{"compound": "BiSbI₆", "space_group": "No. 149", "method": "DFT-LDA", "remark": "doubtful: it includes the strain energy of another functional's geometry", "energy of formation [eV/atom]": -0.8}
{"compound": "Si₂GeSn", "space_group": "No. 160", "system": "(112̄0) surface, 8.2 Å film, hydrogen-capped", "method": "DFT-LDA", "ionization energy [eV]": 4.7}
{"compound": "WVS4", "space_group": "P-6m2", "method": "PBE+D3(BJ)", "density of states within about 0.4 eV of the Fermi level [states/eV per atom]": 0.296, "spin polarisation near the Fermi level [%]": -19.20, "largest spin moment on one atom [μB]": 0.605}
{"compound": "HfZrCN", "space_group": "No. 160", "method": "DFT (PBE)", "lattice constant a [Å]": 3.272, "lattice constant c [Å]": 16.05, "density [g/cm³]": 9.899, "mean distance to the nearest neighbour [Å]": 2.303, "shortest distance between two atoms [Å]": 2.292}
{"compound": "AgAu", "space_group": "No. 123", "system": "(101) surface, 11.7 Å film", "method": "DFT (PBEsol)", "surface energy [J/m2]": 1.0}
{"compound": "TiZrO4", "space_group": "P-421m", "system": "(100) surface, 9.5 Å film", "method": "DFT (PBE)", "theoretical band gap [eV]": 2.9, "observed": "bulk TiZrO4 (alloy, Pbcn): band gap = 3.65 eV (diffuse reflectance at room temperature)"}
{"compound": "rutile HfO2", "space_group": "P42/mnm", "system": "(001) surface, 8.0 Å film", "method": "r2SCAN meta-GGA", "electron affinity [eV]": 1.7, "observed": "HfO2 (phase not stated): electron affinity = 2.5 eV"}
{"compound": "NbWSSe3", "space_group": "P3m1", "system": "neutral Nb vacancy, 24-atom cell", "method": "r2SCAN+D3(BJ)", "mean outward shift of the defect site's first shell of neighbours [Å]": 0.055, "largest shift of a host atom [Å]": 0.173}
{"compound": "BaHfAl₄", "space_group": "No. 160", "system": "under +1% of biaxial strain in the (111) plane", "method": "r2SCAN meta-GGA", "density of states within about 0.4 eV of the Fermi level [states/eV per atom]": 0.557}
{"compound": "Ga₂AlAs₃", "space_group": "No. 156", "method": "HSE06@PBE", "theoretical smallest direct gap [eV]": 1.530}
{"compound": "LaThZn", "space_group": "No. 46", "method": "DFT (PBEsol)", "volume [Å³/atom]": 26}
{"compound": "TiMoAl6", "space_group": "C2/m", "system": "Pb substituting for Mo, 1 in 6", "method": "r2SCAN meta-GGA", "substitution energy [eV]": 4.8}
{"compound": "delta-WN", "space_group": "P-6m2", "system": "Nb substituting for W, 1 in 18", "method": "DFT (PBE)", "remark": "doubtful: it includes the strain energy of another functional's geometry", "substitution energy [eV]": -2.4}
{"compound": "VNbO₄", "space_group": "No. 113", "method": "DFT-LDA", "remark": "doubtful: it includes the strain energy of another functional's geometry", "energy of formation [eV/atom]": -2.9}
{"compound": "NaCuSe", "space_group": "No. 129", "system": "(100) surface, 4.0 Å film", "method": "r2SCAN meta-GGA", "electron affinity [eV]": 2.4}
{"compound": "PbSiC2", "space_group": "P3m1", "method": "DFT (PBE)", "theoretical widest gap near the Fermi level [eV]": 0.268, "theoretical gap between filled and empty levels [eV]": 0.268}
{"compound": "ZrWN₂", "space_group": "No. 187", "system": "(112̄0) surface, 7.3 Å film", "method": "DFT (PBE)", "work function [eV]": 2.9}
{"compound": "Hf₂TiVO₈", "space_group": "No. 6", "system": "neutral missing O atom (Va_O) (site 1 of 8), 24-atom cell, from the pure elements", "method": "DFT (PBEsol)", "defect formation energy [eV]": 5.7}
{"compound": "YCl₃", "space_group": "No. 176", "method": "r2SCAN meta-GGA", "remark": "doubtful: it includes the strain energy of another functional's geometry", "energy of formation [eV/atom]": -2.6, "observed": "YCl3 (C2/m): formation enthalpy = -1000 kJ/mol (single crystal, 298 K)"}
{"compound": "Ti₅Al₂C₃ MAX phase", "system": "In substitutional on Al (In_Al), 25% In", "method": "r2SCAN meta-GGA", "density of states within about 0.4 eV of the Fermi level [states/eV per atom]": 0.304}
{"compound": "NbC", "space_group": "No. 216", "system": "neutral missing Nb atom (v_Nb), 32-atom cell", "method": "DFT (PBE)", "density of states within about 0.4 eV of the Fermi level [states/eV per atom]": 0.439}
{"compound": "GeSiO₄", "space_group": "No. 13", "method": "r2SCAN meta-GGA", "theoretical widest gap near the Fermi level [eV]": 3.631, "theoretical gap between filled and empty levels [eV]": 3.631}
{"compound": "CaF2", "space_group": "Pmc21", "system": "(010) surface, 8.3 Å film", "method": "HSE06@PBE", "theoretical smallest direct gap [eV]": 7.970, "observed": "bulk CaF2 (Fm-3m): smallest direct gap = 12.1 eV (far-UV reflectance)"}
{"compound": "NaCl-type SnSe", "system": "(001) surface, 12.1 Å film", "method": "DFT (PBEsol)", "electron affinity [eV]": 3.8, "observed": "SnSe (orthorhombic (GeS-type, Pnma)): electron affinity = 4.03 eV ((100) face, photoemission plus optical absorption)"}